Computed values

At the PET-OMat-S+D3(BJ) (machine-learned potential) level, Mg₃HgS₃Se (P3m1) shows a C44 of 14.10 GPa.

At the SevenNet-0 (machine-learned potential) level, FeInO₃ (R3̄c) shows a C44 of 49.03 GPa, a Poisson's ratio (Voigt–Reuss–Hill average) of 0.344, a polycrystalline longitudinal sound velocity of 5.602 km s⁻¹, a transverse sound velocity vt of the polycrystalline aggregate of 2.732 km s⁻¹ and a θD from the mean sound velocity of 402.4 K.

According to MACE-MPA-0 (machine-learned potential), Co₆TiCdC₂ (P4/mmm) has a C44 of 67.78 GPa.

At the GFN1-xTB (tight binding) level, V₂Ti₃CN₄ (R3̄m) shows a C44 of 114.3 GPa.

At the PET-OMat-S (machine-learned potential) level, Hf₂GeSn (R3m) shows a C44 of 56.81 GPa, a Poisson's ratio (Voigt–Reuss–Hill average) of 0.396, a polycrystalline longitudinal sound velocity of 3.300 km s⁻¹, a transverse sound velocity vt of the polycrystalline aggregate of 1.369 km s⁻¹ and a θD from the mean sound velocity of 162.9 K.

According to PET-OMat-S (machine-learned potential), Sn₂CuCoTa₂ (P3m1) has a C44 of 66.81 GPa, a Poisson's ratio (Voigt–Reuss–Hill average) of 0.327, a polycrystalline longitudinal sound velocity of 4.127 km s⁻¹, a transverse sound velocity vt of the polycrystalline aggregate of 2.091 km s⁻¹ and a θD from the mean sound velocity of 270.9 K.

According to SevenNet-0 (machine-learned potential), tetragonal rutile tin dioxide has a C44 of 74.28 GPa and a Poisson's ratio (Voigt–Reuss–Hill average) of 0.300. In experiments on it, the C44 is 103.7 GPa (single crystal) and the Poisson's ratio is 0.29 (single crystal, Voigt-Reuss-Hill average of ultrasonic elastic constants).

According to PET-OMat-S (machine-learned potential), RuCoSi4 (R-3m) has a C44 of 67.81 GPa.

At the DFT (PBE) level, Pd (Fm-3m) shows a C44 of 63.72 GPa. Experiment gives it a C44 of 71.1 GPa (single crystal).

According to PET-OMat-S (machine-learned potential), Fe₄Mn (I4/mmm) has a C44 of 110.6 GPa, a Poisson's ratio (Voigt–Reuss–Hill average) of 0.168, a polycrystalline longitudinal sound velocity of 4.045 km s⁻¹, a transverse sound velocity vt of the polycrystalline aggregate of 2.555 km s⁻¹ and a θD from the mean sound velocity of 375.5 K.

At the PET-OMat-S (machine-learned potential) level, Sn₂NiCo (P4/mmm) shows a C44 of 6.18 GPa, a Poisson's ratio (Voigt–Reuss–Hill average) of 0.463, a polycrystalline longitudinal sound velocity of 3.536 km s⁻¹, a transverse sound velocity vt of the polycrystalline aggregate of 0.933 km s⁻¹ and a θD from the mean sound velocity of 125.9 K.

According to SevenNet-0 (machine-learned potential), OsIrLi₂O₆ (R3̄) has a C44 of 66.15 GPa.